When trigonal Nb2HfBaO8 (space group P-3m1, #164) is calculated with optPBE-vdW, the CBM effective mass is 1.02 m_e.

When cubic GaFeMn6O2 (space group Fm-3m, #225) is calculated with DFT-HSE06, the average DOS within approximately ±0.2 eV of the Fermi level is 0.344 states/eV per atom, the degree of spin polarisation around EF is 7.05 % and the largest local magnetic moment (spin contribution) is 3.965 Bohr magnetons.

When orthorhombic RuTiZrPb3O9 (space group Amm2, #38) (+1.2% (100) biaxial strain) is calculated with DFT-HSE06, the average DOS within approximately ±0.4 eV of the Fermi level is 0.056 states/eV per atom, the degree of spin polarisation around EF is -99.98 %, the largest local magnetic moment (spin contribution) is 1.245 Bohr magnetons, the elastic strain energy is 2.566 meV per atom and the half-trace of the in-plane stress tensor (compression negative) is 2.504 GPa.

We ran DFT-PBEsol on Hf4C3S (space group Cmmm) and found that its E_form is -1.13 eV per atom.

When rhombohedral Cr3Nb3Ge2 (space group R32, #155) is calculated with PET-OMat-S (machine-learned potential), the lowest Γ-point phonon frequency excluding acoustic modes (imaginary reported as negative) is 128.4 cm^-1.

We ran vdW-DF-cx on Ruddlesden-Popper TiSr2O4 (space group I4/mmm, #139) (+1% (001) biaxial strain) and found that its cell volume per atom is 13.7 Å^3/atom. As measured, unstrained TiSr2O4 (I4/mmm) has a volume of 13.58 Å³/atom (diffraction).

We ran HSE06+D3(BJ) on monoclinic PO2 (space group P21/c, #14) and found that its computed minimum direct band gap is 6.298 eV.

We ran DFT-PBEsol on tetragonal Cd2Pt3Fe (space group P4/mmm, #123) (with the lattice vectors of FePt3Zn2) and found that its total magnetic moment per atom is 0.56 Bohr magnetons per atom.

When rhombohedral Al3Au2In2Sb7 (space group R3m, #160) is calculated with DFT-r2SCAN, the average DOS within approximately ±0.4 eV of the Fermi level is 0.261 states/eV per atom.

We ran DFT-HSE06 on CsPbSiO3F (space group P-6m2) (on the lattice of CsPbCO3F) and found that its computed minimum direct band gap is 4.809 eV.

When monoclinic In2AuAg3MgCa (space group Cm, #8) is calculated with DFT-PBEsol, the cell volume per atom is 19.6 Å^3/atom.

We ran PET-OMAD-S+D3(BJ) (machine-learned potential) on monoclinic Ru2GeSi (space group P21, #4) (-1.2% (010) biaxial strain) and found that its elastic strain energy is 3.557 meV per atom and its half-trace of the in-plane stress tensor (compression negative) is -3.705 GPa.